First-principles data

Within SCAN, monoclinic BaSrCa₂Zn₄Sn₄ in No. 12 (remark: doubtful: it includes the strain energy of another functional's geometry) is found to have an energy of formation of -0.59 eV per atom. cubic NbRu₂Zn in No. 225 was studied in HSE06 hybrid DFT, where its calculated band gap equals 0.00 eV. CuAl4MnSe8 in R3m was studied in HSE06 hybrid DFT, where its energy of formation equals -0.86 eV per atom. tetragonal K₂LaReN₄ in No. 82 was studied in HSEsol, where its calculated smallest direct gap equals 2.985 eV. Within SevenNet-0 (machine-learned potential), CV2 in P-3m1 is found to have a volume of 11.0 Å³ per atom. Experiment gives CV2 (Pbcn) a volume of 10.99 Å³/atom (diffraction). Within EAM (force field), hexagonal MoPt₅ in No. 189 (remark: without LO-TO splitting) is found to have a top optical phonon of 170 cm⁻¹. Within BEEF-vdW, orthorhombic SbTaO₄ in No. 36 is found to have a mean electron mass of 0.83 electron masses. cubic TaPtSi in No. 216 was studied in GGA-PBEsol, where its volume equals 17.5 Å³ per atom. Within r2SCAN0, monoclinic Sn₂Ge₂SeTe₃ in No. 6 (+1.6% uniaxial strain along [010], other dimensions held) is found to have a calculated band gap of 1.57 eV. rhombohedral Y₃Co₇Au₂ in No. 166 was studied in r2SCAN+rVV10, where its net moment equals 0.79 μB per atom. Ba2CoOsO6 in P4/mmm (P4/mmm order with 33% unlike pairs) was studied in PET-OMat-S (machine-learned potential), where its volume equals 13.7 Å³ per atom. Within r2SCAN meta-GGA, hexagonal LaFe₂Si in No. 194 is found to have a net moment of 0.80 μB per atom.